Simulation summary

Within r²SCAN, the Zr-Ti-Co compound ZrTiCo2 in Fm-3m (under biaxial strain of -1.6% in the (111) plane) is found to have a unit cell dimension a of 6.176 Å, a mass density of 7.248 g/cm3, a ⟨d_NN⟩ of 2.652 Å, a minimum distance from Zr to its nearest neighbors of 2.663 Å, a first-shell Zr bond distance (max.) of 2.710 Å and an ε_⊥ (normal to the (111) plane) of 1.500 %.

fcc rhodium (+2.4% [111] uniaxial strain) was studied in r²SCAN, where its unit cell dimension a equals 3.819 Å, its mass density equals 12.28 g/cm3, its ⟨d_NN⟩ equals 2.675 Å, its minimum distance from Rh to its nearest neighbors equals 2.675 Å, its first-shell Rh bond distance (max.) equals 2.726 Å and its average transverse strain equals -0.453 %. Measurements on unstrained Rh (cubic, Fm-3m) find a density of 12.4 g/cm³. Measurements on unstrained Rh (fcc, Fm-3m) find a = 3.8 Å.

Within r²SCAN, the Nb-W-Mo compound NbW2Mo4 in C2/m (external pressure of 4 GPa) is found to have a unit cell dimension a of 18.18 Å, a b lattice parameter of 4.473 Å, a lattice parameter c of 2.738 Å, a mass density of 12.66 g/cm3, a ⟨d_NN⟩ of 2.714 Å and a minimum distance from Mo to its nearest neighbors of 2.699 Å.

Within r2SCAN+rVV10, PbS (lead sulfide) in Cmcm (external pressure of 4 GPa) is found to have a unit cell dimension a of 4.035 Å, a b lattice parameter of 11.27 Å, a lattice parameter c of 4.208 Å, a mass density of 8.307 g/cm3, a ⟨d_NN⟩ of 2.670 Å and a minimum distance from Pb to its nearest neighbors of 2.670 Å. Experiment gives PbS (phase not stated) at ambient pressure a density of 7500 kg/m³, or 7.5 g/cm³ (cubic).

LaSmRh4Si4 in Cmmm (-0.5% biaxial strain in the (010) plane) was studied in GGA-PBEsol, where its unit cell dimension a equals 5.730 Å, its b lattice parameter equals 10.20 Å, its lattice parameter c equals 5.730 Å, its mass density equals 8.063 g/cm3, its ⟨d_NN⟩ equals 2.536 Å and its minimum distance from Rh to its nearest neighbors equals 2.384 Å.

Within r2SCAN+D3(BJ), Hf3TiSe8 (hafnium titanium selenide) in R-3m is found to have a unit cell dimension a of 7.402 Å, a lattice parameter c of 18.92 Å, a mass density of 6.742 g/cm3, a ⟨d_NN⟩ of 2.613 Å, a minimum distance from Hf to its nearest neighbors of 2.652 Å and a first-shell Hf bond distance (max.) of 2.654 Å.

Within r²SCAN, the Mg-Cu-Ga compound Mg4CuGa in I422 (under biaxial strain of +0.8% in the (110) plane) is found to have a unit cell dimension a of 6.590 Å, a lattice parameter c of 5.250 Å, a mass density of 3.357 g/cm3, a ⟨d_NN⟩ of 2.735 Å, a minimum distance from Cu to its nearest neighbors of 2.625 Å and a first-shell Cu bond distance (max.) of 2.800 Å.

TiW2TaC4 (titanium tungsten tantalum carbide) in C2/m was studied in r²SCAN, where its unit cell dimension a equals 10.27 Å, its b lattice parameter equals 3.087 Å, its lattice parameter c equals 5.386 Å, its mass density equals 12.71 g/cm3, its ⟨d_NN⟩ equals 2.158 Å and its conventional unit cell angle β equals 99.45 degrees.

Within r²SCAN, CoNiC2 (cobalt nickel carbide) in Pm is found to have a unit cell dimension a of 3.656 Å, a b lattice parameter of 2.526 Å, a lattice parameter c of 3.746 Å, a mass density of 7.439 g/cm3, a ⟨d_NN⟩ of 1.705 Å and a conventional unit cell angle β of 113.9 degrees.

SnSSe in Ima2 (ordered Ima2 structure with 71% unlike-atom pairs) was studied in r2SCAN+D3(BJ), where its unit cell dimension a equals 6.542 Å, its b lattice parameter equals 9.093 Å, its lattice parameter c equals 6.303 Å, its mass density equals 4.070 g/cm3 and its ⟨d_NN⟩ equals 2.465 Å.

Cu2InAlS2Se2 in P1 was studied in HSE, where its unit cell dimension a equals 5.584 Å, its b lattice parameter equals 5.587 Å, its lattice parameter c equals 6.790 Å, its mass density equals 4.714 g/cm3, its ⟨d_NN⟩ equals 2.344 Å and its minimum distance from Al to its nearest neighbors equals 2.271 Å.

the Mo-W-Al compound MoWAl10 in P312 was studied in r²SCAN, where its unit cell dimension a equals 4.871 Å, its lattice parameter c equals 8.832 Å, its mass density equals 5.029 g/cm3 and its ⟨d_NN⟩ equals 2.737 Å.

Within r²SCAN, the Nb-V compound Nb8V in I4/mmm (-2.4% [001] uniaxial strain) is found to have a unit cell dimension a of 9.901 Å, a lattice parameter c of 3.192 Å, a mass density of 8.428 g/cm3, a ⟨d_NN⟩ of 2.787 Å, a minimum distance from Nb to its nearest neighbors of 2.769 Å and a first-shell Nb bond distance (max.) of 3.351 Å.

Within HSE06+D3, C24H16S2 in P21/c is found to have a unit cell dimension a of 6.108 Å, a b lattice parameter of 7.530 Å, a lattice parameter c of 18.58 Å, a mass density of 1.468 g/cm3, a ⟨d_NN⟩ of 1.201 Å and a conventional unit cell angle β of 102.7 degrees. Experiment gives it a = 6.148, b = 7.535 Å (single crystal, 293 K, single-crystal X-ray diffraction, on the paper's own axes).

Within r²SCAN, Cd4Hg3S6Se in R3m is found to have a unit cell dimension a of 4.203 Å, a lattice parameter c of 72.02 Å, a mass density of 5.982 g/cm3 and a ⟨d_NN⟩ of 2.563 Å.

Within GGA-PBEsol, rosiaite (lead metaantimonate) (+1.5% [1-100] uniaxial strain) is found to have a unit cell dimension a of 5.386 Å, a lattice parameter c of 5.340 Å, a mass density of 6.843 g/cm3, a ⟨d_NN⟩ of 2.069 Å, a minimum distance from Pb to its nearest neighbors of 2.554 Å and a first-shell Pb bond distance (max.) of 2.560 Å. Experimentally, unstrained PbSb2O6 (hexagonal, P-31m) has a = 5.298, c = 5.375 Å (X-ray diffraction).

the Cu-Al compound CuAl6 in I4/mmm (under biaxial strain of -2.25% in the (001) plane) was studied in r²SCAN, where its unit cell dimension a equals 2.748 Å, its lattice parameter c equals 27.42 Å, its mass density equals 3.615 g/cm3, its ⟨d_NN⟩ equals 2.679 Å, its minimum distance from Cu to its nearest neighbors equals 2.587 Å and its first-shell Cu bond distance (max.) equals 2.748 Å.

Ba2Nb5O9 (barium niobium oxide) in P4/mmm (under biaxial strain of +3% in the (001) plane) was studied in r²SCAN, where its unit cell dimension a equals 4.305 Å, its lattice parameter c equals 12.02 Å, its mass density equals 6.585 g/cm3, its ⟨d_NN⟩ equals 2.175 Å, its minimum distance from Ba to its nearest neighbors equals 2.861 Å and its first-shell Ba bond distance (max.) equals 3.045 Å. As measured, unstrained Ba2Nb5O9 (P4/mmm) has a = 4.17, c = 12.228 Å (diffraction).

LaRu2GeSi in I4mm was studied in r²SCAN, where its unit cell dimension a equals 4.266 Å, its lattice parameter c equals 10.06 Å, its mass density equals 8.010 g/cm3, its ⟨d_NN⟩ equals 2.564 Å, its minimum distance from Ru to its nearest neighbors equals 2.369 Å and its first-shell Ru bond distance (max.) equals 2.450 Å.

Within r²SCAN, the Nb-Mo compound NbMo4 in C2/m is found to have a unit cell dimension a of 13.10 Å, a b lattice parameter of 4.495 Å, a lattice parameter c of 2.756 Å, a mass density of 9.849 g/cm3, a ⟨d_NN⟩ of 2.719 Å and a conventional unit cell angle β of 97.92 degrees.

Within r²SCAN, the Ag-Cu compound AgCu in R-3m (-0.75% [0001] uniaxial strain) is found to have a unit cell dimension a of 2.784 Å, a lattice parameter c of 13.00 Å, a mass density of 9.790 g/cm3, a ⟨d_NN⟩ of 2.697 Å, a minimum distance from Ag to its nearest neighbors of 2.697 Å and a first-shell Ag bond distance (max.) of 2.784 Å. Experimentally, unstrained AgCu (amorphous) has a density of 9.75 g/cm³ (metallic glass).

CoPd4Zn in P4/mmm was studied in GGA-PBEsol, where its unit cell dimension a equals 2.756 Å, its lattice parameter c equals 10.79 Å, its mass density equals 11.15 g/cm3, its ⟨d_NN⟩ equals 2.587 Å, its minimum distance from Co to its nearest neighbors equals 2.573 Å and its first-shell Co bond distance (max.) equals 2.756 Å.

Within r²SCAN, Ta5Cr2 in R-3m (+1.5% biaxial strain in the (0001) plane) is found to have a unit cell dimension a of 4.596 Å, a lattice parameter c of 18.86 Å, a mass density of 14.56 g/cm3, a ⟨d_NN⟩ of 2.606 Å, a minimum distance from Ta to its nearest neighbors of 2.572 Å and a first-shell Ta bond distance (max.) of 3.221 Å.

Within GGA-PBEsol, Mn3Ge (manganese germanide) in P63/mmc (+2.4% [1-100] uniaxial strain) is found to have a unit cell dimension a of 5.164 Å, a lattice parameter c of 4.089 Å, a mass density of 8.503 g/cm3, a ⟨d_NN⟩ of 2.464 Å, a minimum distance from Mn to its nearest neighbors of 2.423 Å and a first-shell Mn bond distance (max.) of 2.669 Å. As measured, unstrained Mn3Ge (hexagonal DO19, P63/mmc) has a = 5.36, c = 4.32 Å.